- HoBr2F (space group Cmcm): HSE06 (remark: 4f levels left out) calculated Eg^dir 5.90 eV
- KCuHfSe3 (space group Cmcm, #63): HSE06 calculated Eg^dir 1.18 eV [experimental value: KCuHfSe3 (P21/m): band gap 1.3 eV (powder, diffuse reflectance)]
- CdGa4O7 (space group C2/c, #15): HSE06 calculated Eg^dir 3.78 eV, calculated band-gap energy (incl. SOC) 3.78 eV, ρ_calc 5.23 g/cm3, decomposition energy ΔEd (compound minus competing phases) -10 meV per atom
- RaF2 (space group Fm-3m): HSE06 calculated Eg^dir 8.08 eV, calculated band-gap energy (incl. SOC) 7.60 eV
- Ag2HgSiTe4 (space group I-4, #82): HSE06 calculated Eg^dir 1.16 eV
- Bi2Mg4O9 (space group P-3c1, #165): HSE06 calculated Eg^dir 2.85 eV
- InAl2As3 (space group Cc, #9): r2SCANh calculated Eg^dir 2.22 eV, calculated band-gap energy (incl. SOC) 2.12 eV, ρ_calc 4.47 g/cm3, decomposition energy ΔEd (compound minus competing phases) 5 meV per atom
- Cu2GeTeS2 (space group Imm2, #44): HSE06 calculated Eg^dir 1.23 eV
- CdTe (space group R3m, #160): HSE06 calculated Eg^dir 1.52 eV, ρ_calc 5.64 g/cm3, decomposition energy ΔEd (compound minus competing phases) -355 meV per atom [experimental value: CdTe (F-43m): density 5.86 g/cm³ (300 K); CdTe (zinc blende, F-43m): band gap 1.5 eV]
- SrMg2N2 (space group P-3m1, #164): HSE06 calculated Eg^dir 2.91 eV, calculated band-gap energy (incl. SOC) 2.90 eV
- enargite-type Cu3PS4: HSE06 calculated Eg^dir 2.37 eV
- Er2Ti2O5S2 (space group I4/mmm): HSE06 (remark: 4f levels left out) calculated Eg^dir 1.82 eV [experimental value: band gap 1.94 eV]